SevenNet-l3i5 (machine-learned potential) run on rhombohedral ZnSiS₃ (R-3, #148) (remark: without LO-TO splitting) finished: highest-frequency Γ mode without LO–TO splitting = 458 cm⁻¹
PBEsol run on Ti2Ru3IrAl2 (I-4m2) (remark: without LO-TO splitting) finished: highest-frequency Γ mode without LO–TO splitting = 391 cm⁻¹
HSE06 run on BaCdSe2O6 (R-3) (remark: without LO-TO splitting) finished: highest-frequency Γ mode without LO–TO splitting = 826 cm⁻¹
HSE06 run on Ir4Bi4TeSe3 (R3) (remark: without LO-TO splitting) finished: highest-frequency Γ mode without LO–TO splitting = 220 cm⁻¹
PBEsol run on orthorhombic cadmium diphosphide, under biaxial strain of +2.4% in the (001) plane, other dimensions fixed (remark: without LO-TO splitting) finished: highest-frequency Γ mode without LO–TO splitting = 441 cm⁻¹; vs expt.: unstrained CdP2 (P43212): highest zone-centre phonon = 465.7 cm⁻¹ (single crystal, infrared reflectance)
r2SCAN run on Ba2Tl2O5 (Ima2) (remark: without LO-TO splitting) finished: highest-frequency Γ mode without LO–TO splitting = 580 cm⁻¹
PET-OMAD-S (machine-learned potential) run on beta-molybdenum disilicide (P6₂22, #180), shear strain of +5.4% between the [1-100] and [0001] directions (remark: without LO-TO splitting) finished: highest-frequency Γ mode without LO–TO splitting = 406 cm⁻¹; vs expt.: unstrained MoSi2 (I4/mmm): highest zone-centre phonon = 440 cm⁻¹ (Raman scattering)
r2SCAN run on monoclinic ordered In₀.₂₅Al₀.₅Ga₀.₂₅P₀.₅Sb₀.₅ (Pm, #6) (remark: without LO-TO splitting) finished: highest-frequency Γ mode without LO–TO splitting = 432 cm⁻¹